| Crystal | Space group | Case | Theory | Result | measured |
|---|---|---|---|---|---|
| hexagonal Co3Si | P63/mmc, no. 194 | non-spin-polarized | PBE | mean density of states in a window of roughly ±0.2 eV centred on E_F 1.075 states/eV per atom | - |
| trigonal FNa2 | P-3m1, no. 164 | - | LDA (VWN) | mean density of states in a window of roughly ±0.2 eV centred on E_F 0.168 states/eV per atom; average v_F 7.968 10⁵ m/s | - |
| LaInN2 | P4/mmm | at 6 GPa | r2SCAN | volume strain ε_V -4.014 % | - |
| orthorhombic AgAu2In | Amm2, no. 38 | - | PBEsol | average volume per atom 17.7 Å^3/atom | - |
| W2S3Se | P3m1 | -0.5% biaxial strain in the (0001) plane | GFN1-xTB (tight binding) | theoretical band gap 1.64 eV | - |
| rhombohedral ordered ZnS0.8Te0.2 | R-3m, no. 166 | - | PET-MAD-S 1.6 (machine-learned potential) | elastic stiffness c11 14.11 GPa; elastic stiffness c12 197.0 GPa; elastic stiffness c13 54.33 GPa; elastic stiffness c33 153.1 GPa; elastic stiffness c44 -23.67 GPa | - |
| SiGe | P63mc | on the lattice of SiSn | GFN1-xTB (tight binding) | bulk elastic modulus 62 GPa | - |
| monoclinic AsGa3O12P2 | C2, no. 5 | under biaxial strain of +1.6% in the (001) plane, other dimensions fixed | r2SCAN | conduction-band effective mass 0.58 m_0 | - |
| beta-tin Si | I41/amd | +1.2% uniaxial strain along [110] | GFN1-xTB (tight binding) | average volume per atom 16.9 Å^3/atom | unstrained Si (Fd-3m): volume = 20.02 Å³/atom (diffraction) |
| BC2N | Pmm2 | -2.25% biaxial strain in the (100) plane, other dimensions held | PBE | lowest ω_opt(Γ) (< 0 if imaginary) 707.9 1/cm; ⟨ε_∞⟩ 5.640 | - |
| trigonal Bi4GeTe7 | P-3m1, no. 164 | - | HSE06@PBE | theoretical band gap 0.66 eV | band gap = 0.22 eV (0 K) |
| BiMnO3 | R3m | - | rev-vdW-DF2 | net spin moment 0.80 μB per atom | BiMnO3 (monoclinic distorted perovskite, C2/c): saturation moment per atom = 0.784 μB (magnetization) |
| orthorhombic Ir2O8RuW | Pmmm, no. 47 | ε_biax = -3% in the (001) plane | PBE | average volume per atom 10.6 Å^3/atom | - |
| orthorhombic AlInO3 | Imma, no. 74 | - | PBEsol | lowest ω_opt(Γ) (< 0 if imaginary) 15.78 1/cm | - |
| tetragonal ClNiPZn | I-4m2, no. 119 | - | RPBE | average volume per atom 17.5 Å^3/atom | - |
| rhombohedral ordered Mg0.5Zn0.5O | R3m, no. 160 | ε_biax = -4.5% in the (0001) plane | PBE | theoretical minimum vertical band gap 1.649 eV | Mg0.5Zn0.5O (alloy, P63mc): band gap = 4.5 eV (film) |